Calculated properties

DFT (PBEsol) gives WC-type MoN (+3% (0001) biaxial strain) a volume of 10.3 Å³/atom. Experimentally, unstrained MoN (P63mc) has a volume of 10.01 Å³/atom (diffraction).

DFT (PBEsol) predicts that KGeI3 (space group R3m) (at the lattice parameters of TlGeI3) has a CBM effective mass of 0.17 m_0.

DFT (LDA) gives NaBr (space group Pm-3m) a mh* (harmonic average over directions) of 0.871 m_0.

rev-vdW-DF2 gives WMoSeSTe2 (space group P3m1) (+0.8% uniaxial strain along [11-20]) (remark: doubtful) a CBM effective mass of 0.91 m_0.

PBE+D3(BJ) predicts that TaWS2Te2 (space group P3m1) has a ρ of 8.897 g cm⁻³, an average nearest-neighbor distance of 2.548 Å, a lattice parameter a of 3.394 Å, a lattice parameter c of 12.80 Å and an average distance from the Ta site to its 3 nearest neighbors of 2.454 Å.

DFT (PBEsol) predicts that Nb2ZrBa3O9 (space group P4/mmm) has a DOS within ~0.4 eV of EF of 0.176 states/eV per atom.

DFT (r2SCAN) predicts that TiO2 (space group Pnma) has a computed Eg (direct) of 3.884 eV. As measured, TiO2 (anatase, I41/amd) has a smallest direct gap of 3.5 eV.

DFT (LDA) gives TlMn3Te3 (space group P6_3/m) a heat of formation of -0.10 eV atom⁻¹.